{"compound": "AlGa3Ca3", "space_group": "C2/m", "method": "DFT (r2SCAN)", "theoretical band gap [eV]": 0.00}
{"compound": "Al3CuPr", "space_group": "I4mm", "method": "DFT (r2SCAN)", "volume [Å³/atom]": 19.1}
{"compound": "C12H22F3OP", "space_group": "Cc", "method": "hybrid DFT (HSE06)", "theoretical band gap [eV]": 5.11}
{"compound": "Cu5Si2S7", "space_group": "C2", "method": "DFT (r2SCAN)", "volume [Å³/atom]": 17.4, "expt.": "Cu5Si2S7 (Cc): volume 17.54 Å³/atom (diffraction)"}
{"compound": "NiRhB", "space_group": "C2/m", "method": "DFT (r2SCAN)", "interband ε2 (0.5 eV)": 75, "interband ε2 (0.75 eV)": 73, "interband ε2 (1 eV)": 54, "interband ε2 (1.25 eV)": 36, "interband ε2 (1.5 eV)": 24, "interband ε2 (2 eV)": 17}
{"compound": "Ga3IrSc4", "space_group": "P4/mmm", "method": "DFT (r2SCAN)", "volume [Å³/atom]": 18.1}
{"compound": "Pd3As2S8", "space_group": "P-3m1", "method": "r²SCAN+rVV10", "mean Bader basin volume (Pd) [Å³]": 17.7, "mean Bader basin volume (As) [Å³]": 15.4, "mean Bader basin volume (S) [Å³]": 26.4}
{"compound": "C20H14CdN16S2", "space_group": "P-1", "method": "r²SCAN+rVV10", "electron mass (at 20° from [10−1]) [m_e]": 2.4, "electron mass (at 22° from the normal to the ac plane) [m_e]": 4.2, "electron mass (at 21° from [111]) [m_e]": 6.7}
{"compound": "PdTi2S4", "space_group": "C2/m", "method": "DFT (r2SCAN)", "nearest neighbours (Ti–S) [Å]": 2.41, "nearest neighbours (Pd–S) [Å]": 2.50}
{"compound": "ZnCa2O2Br2", "space_group": "I4/mmm", "method": "r²SCAN+rVV10 shifted to the HSE06 gap", "refractive index at long wavelengths": 1.90, "electronic permittivity": 3.62, "refractive index at 589 nm": 1.94, "birefringence at long wavelengths": 0.020, "birefringence at 589 nm": 0.023, "Abbe number": 39}
{"compound": "AlIr3Ti2", "space_group": "Cmmm", "method": "DFT (r2SCAN)", "interband ε2 (3 eV)": 23, "interband ε2 (5 eV)": 14}
{"compound": "K2Pt", "space_group": "Fm-3m", "method": "r²SCAN shifted to the HSE06 gap with spin–orbit coupling", "direct absorption at 589 nm [per μm]": 8.3, "efficiency of an ideal solar cell 0.5 μm thick by direct absorption [%]": 23.6}
{"compound": "AlPt7Ca2P3", "space_group": "I-4m2", "method": "DFT (r2SCAN)", "formation energy [eV/atom]": -1.01}
{"compound": "RuCrNb2", "space_group": "Fm-3m", "method": "DFT (r2SCAN)", "mean Bader charge (Nb) [e]": 0.86, "mean Bader charge (Cr) [e]": -0.16, "mean Bader charge (Ru) [e]": -1.55}
{"compound": "CoMgY2O6", "space_group": "R-3", "method": "r²SCAN+U shifted to the HSE06 gap", "theoretical onset above band gap [eV]": 0.09, "onset of direct absorption at 10 per μm [eV]": 3.13, "direct absorption at 589 nm [per μm]": 0.00, "efficiency of an ideal solar cell 0.5 μm thick by direct absorption [%]": 7.2}
{"compound": "AuTmGe", "space_group": "P6_3mc", "method": "DFT (r2SCAN)", "bulk modulus [GPa]": 107}
{"compound": "PdPtSbO6", "space_group": "C2/c", "method": "r²SCAN shifted to the HSE06 gap", "refractive index at 589 nm (along b)": 2.85, "refractive index at 589 nm (at 6° from c)": 3.59, "refractive index at 589 nm (nearly perpendicular to the bc plane)": 3.66}
{"compound": "Sr2Pt3O8", "space_group": "R-3m", "method": "DFT (r2SCAN)", "electron mass (in the ab plane) [m_e]": 2.3, "electron mass (along c) [m_e]": 2.0}
{"compound": "TaRbFr2Te4", "space_group": "I-42m", "method": "r²SCAN+rVV10", "field gradient Vzz (Fr) [×10²¹ V/m²]": -24.5, "field gradient's asymmetry (Fr)": 0.33, "field gradient Vzz (Rb) [×10²¹ V/m²]": -5.86, "field gradient's asymmetry (Rb)": 0.00, "quadrupole coupling size (Rb) [MHz]": 18.9, "highest NQR line (Rb) [MHz]": 9.46}
{"compound": "Sc3MgY3Se8", "space_group": "R-3m", "method": "DFT (r2SCAN)", "field gradient Vzz (Sc) [×10²¹ V/m²]": -0.18, "field gradient's asymmetry (Sc)": 0.06, "quadrupole coupling size (Sc) [MHz]": 0.956, "highest NQR line (Sc) [MHz]": 0.205}
{"compound": "C10H24AlN3", "space_group": "P-1", "method": "r²SCAN+rVV10", "elastic constant (C24) [GPa]": -2.6, "elastic constant (C25) [GPa]": -0.8, "elastic constant (C26) [GPa]": -3.0, "elastic constant (C34) [GPa]": 2.6, "elastic constant (C35) [GPa]": 2.9, "elastic constant (C36) [GPa]": 2.4}
{"compound": "C13H13ClFNO6", "space_group": "P2_1", "method": "r²SCAN+rVV10", "mean Bader charge (C) [e]": 0.39, "mean Bader charge (H) [e]": 0.09, "mean Bader charge (O) [e]": -0.95, "mean Bader charge (N) [e]": 0.44, "mean Bader charge (Cl) [e]": -0.24, "mean Bader charge (F) [e]": -0.67}
{"compound": "C9H9F3N4O4", "space_group": "P-1", "method": "hybrid DFT (HSE06)", "theoretical band gap [eV]": 4.34}
{"compound": "In2Rh4SrGe4", "space_group": "I-42m", "method": "DFT (r2SCAN)", "mean Bader basin volume (Sr) [Å³]": 18.2, "mean Bader basin volume (Rh) [Å³]": 19.4, "mean Bader basin volume (In) [Å³]": 20.2, "mean Bader basin volume (Ge) [Å³]": 18.2}
{"compound": "CoZr3Si3", "space_group": "C2/m", "method": "DFT (r2SCAN)", "states at the Fermi level per eV per atom of its element (Zr 4d)": 0.53, "states at the Fermi level per eV per atom of its element (Co 3d)": 0.56, "states at the Fermi level per eV per atom of its element (Si 3p)": 0.082}
{"compound": "Y9Mg4Ru", "space_group": "P63/mmc", "method": "DFT (r2SCAN)", "mean Bader charge (Mg) [e]": -0.81, "mean Bader charge (Ru) [e]": -3.20}
{"compound": "IrBrCl2", "space_group": "C2/m", "method": "r²SCAN+rVV10", "electron mass (at 10° from [101]) [m_e]": 1.1, "electron mass (at 9° from [10−1]) [m_e]": 2.6, "electron mass (along b) [m_e]": 2.9}
{"compound": "Y4RhCu2Zn", "space_group": "R-3m", "method": "DFT (r2SCAN)", "states at the Fermi level per eV per atom of its element (Y 4d)": 0.74, "states at the Fermi level per eV per atom of its element (Rh 4d)": 0.29, "states at the Fermi level per eV per atom of its element (Cu 3d)": 0.11, "states at the Fermi level per eV per atom of its element (Zn 3d)": 0.014}
{"compound": "Ga2ZnCoCa", "space_group": "P4/mmm", "method": "DFT (r2SCAN)", "absorption of a small sphere in water (400 to 700 nm) [μm²/μm³]": 10, "absorption of a small sphere in water (700 to 1350 nm) [μm²/μm³]": 4.5}
{"compound": "Cd2SrRb3F9", "space_group": "P-3m1", "method": "r²SCAN shifted to the HSE06 gap", "refractive index at long wavelengths": 1.47, "electronic permittivity": 2.15, "refractive index at 589 nm": 1.47, "birefringence at long wavelengths": 0.001, "birefringence at 589 nm": 0.001, "Abbe number": 82}
{"compound": "AcLiCs2Cl6", "space_group": "Fm-3m", "method": "r²SCAN+rVV10", "volume [Å³/atom]": 31.2}
{"compound": "In3PdRh2La3", "space_group": "P-62m", "method": "DFT (r2SCAN)", "field gradient Vzz (Pd) [×10²¹ V/m²]": 1.94, "field gradient's asymmetry (Pd)": 0.00, "quadrupole coupling size (Pd) [MHz]": 30.9, "highest NQR line (Pd) [MHz]": 9.28, "field gradient Vzz (In) [×10²¹ V/m²]": 1.24, "field gradient's asymmetry (In)": 0.76}